First-principles data

According to r2SCAN + a Boltzmann size-effect model, CaCu5 (space group P6/mmm) ((11-20) top surface, current along [0001], single crystal with fully diffuse surfaces) (remark: not checked against measurements; its bulk resistivity comes from a calculation that missed its lab check) has a ρ_film (5 nm, 295 K) of 8.81 μΩ·cm, a ρ_film (10 nm, 295 K) of 6.35 μΩ·cm and a ρ_film (20 nm, 295 K) of 5.05 μΩ·cm.
At the r²SCAN level, NaSn5 (space group P-421m) shows an a-axis lattice constant of 6.342 Å and a c-axis length of 8.962 Å. Measurements on it find a = 6.285, c = 8.794 Å.
At the GGA-PBEsol level, RP-phase Ba2ZrO4 ((001)-oriented film under +2% biaxial strain, space group P42/ncm, axes of the ideal Ruddlesden-Popper cell with a ≤ b) (remark: not checked against measurements) shows a cell parameter a of 4.259 Å, a unit-cell edge length b of 4.259 Å, a c-axis length of 13.119 Å, a V per formula unit of 118.96 Å³ and a mean bridging-anion bond angle between neighbouring octahedra of 175.3 degrees.
At the binary-encounter-Bethe (BEB) theory on Hartree-Fock orbitals with an ωB97M-V threshold level, gaseous TaH2F2 (name: difluorodihydridotantalum) (remark: not checked against measurements; Hartree-Fock's electronic state may differ from DFT's) shows a total electron-impact ionization cross section at 10 eV of 0.134 Å², a total electron-impact ionization cross section at 12 eV of 0.299 Å², a total electron-impact ionization cross section at 15 eV of 0.926 Å², a total electron-impact ionization cross section at 20 eV of 2.16 Å², a total electron-impact ionization cross section at 30 eV of 4.34 Å² and a total electron-impact ionization cross section at 50 eV of 6.14 Å².